Calculations on Mo (space group Fm-3m) with EAM (force field) (remark: doubtful: the cell is unstable against strain in DFT) yield a bulk modulus of 134 GPa. Measurements on Mo (bcc, Im-3m) find a bulk modulus of 272.5 GPa.
Calculations on Sr2Cu2VO5 (space group Immm) with PBE+U yield an energy of formation of -2.03 eV per atom.
With r²SCAN, we obtain for A15 Nb3Ge (space group Pm-3n) (+2% biaxial strain in the (110) plane) a volume of 17.3 Å³ per atom. Measurements on unstrained Nb3Ge (Pm-3n) find a volume of 17.25 Å³/atom (diffraction).
With rSCAN, we obtain for an ultrathin sheet of MnBiGaTe4 a net moment of 0.67 μB per atom.
With GGA-PBE, we obtain for cubic BaCl2 (space group Fm-3m) (+1.5% uniaxial strain along [001]) (remark: without LO-TO splitting) a top optical phonon of 154 cm⁻¹.
With GGA-PBEsol, we obtain for HfZrMo4N6 (space group C2/m) a mean distance from the Mo site to its 6 nearest neighbours of 2.223 Å.
Calculations on Sr2ZrTiO6 (space group P4/mcc) with RPBE+U (remark: doubtful: it includes the strain energy of another functional's geometry) yield an energy relative to the I4/m order of 9.998 meV/atom.
With SevenNet-l3i5 (machine-learned potential), we obtain for Sr2HfTiO6 (space group Amm2) a bulk modulus of 136 GPa.
Calculations on InGaAlP3 (space group Cm) (at a pressure of 2 GPa) with PBEsol+D3(BJ) yield a hole mass (harmonic mean over directions) of 0.269 m_e.
Calculations on SbFeSe3 (space group R3) (-0.8% uniaxial deformation along [11-20]) with GGA-PBEsol yield a net moment of 0.00 μB per atom.
Calculations on InAl3NAs3 (space group Cm) (+2% biaxial strain in the (001) plane) with HSE06@PBE yield a calculated band gap of 1.07 eV.
With GGA-PBE, we obtain for LaYO3 (space group P3m1) (+2.4% biaxial strain in the (0001) plane, other dimensions held) a static permittivity of 31.6. When LaYO3 (Pnma) is measured, the static permittivity is 29 (film, La2O3 and Y2O3 combined 1:1).
With GFN1-xTB (tight binding), we obtain for h-BN ((0001) in-plane biaxial strain of +1.5%, no out-of-plane cell relaxation) an energy relative to the unstrained cell of 13.37 meV/atom and a mean in-plane stress, positive in tension of 14.97 GPa.
With HSE03, we obtain for NaLiO8Cl2 (space group Amm2) (+1.2% (100) biaxial strain) a calculated smallest direct gap of 7.321 eV.
Calculations on TaSbO5 (space group Cmcm) with GGA-PBE yield a mean electron mass of 0.42 electron masses.
Calculations on Sc2InN3 (space group Immm) with MACE-MPA-0 (machine-learned potential) yield an energy of formation of -1.20 eV per atom.